Calculated properties

At the PBE+D3(BJ) level, W3MoSe2Te6 (Pm) (-1% biaxial strain in the (001) plane) shows a lattice parameter a of 6.182 Å, a unit-cell edge length b of 3.372 Å, a lattice constant c of 13.46 Å, a theoretical density of 9.301 g cm⁻³, an average distance from each atom to its closest neighbor of 2.641 Å and a min. Te–1NN distance of 2.684 Å.
At the DFT (LDA) level, RbPbI2Br (No. 47) (at 4 GPa) shows an effective mass of electrons of 0.25 m₀.
At the DFT-PBE level, cubic CsSnBr3 (Pm-3m) shows a theoretical min. direct gap of 0.448 eV.
According to DFT-PBEsol, CsGaOTe (No. 25) has a volume per atom of 29 Å3/atom.
At the LAK level, beta-InSe (at 0.5 GPa) shows a theoretical min. direct gap of 1.224 eV. Experimentally, InSe (P63/mmc) at ambient pressure has a band gap of 1.34 eV (12 K, photoluminescence).
According to DFT (LDA), hexagonal La2O2S (+2.4% [0001] uniaxial strain, lateral dimensions fixed) has a theoretical E_gap of 2.7 eV.
According to DFT-PBEsol, Lu4PN3 (Pm-3m) has a theoretical density of 10.80 g cm⁻³, an average distance from each atom to its closest neighbor of 2.458 Å, a lattice parameter a of 4.916 Å and an average nearest-neighbor distance at the 6-coordinate N site of 2.458 Å.
At the PET-MAD-S 1.6 (machine-learned potential) level, SrNi2As2 (No. 139) ((001) in-plane biaxial strain of +3%) (remark: without LO-TO splitting) shows a maximum zone-center phonon frequency (no LO-TO splitting) of 221 cm⁻¹.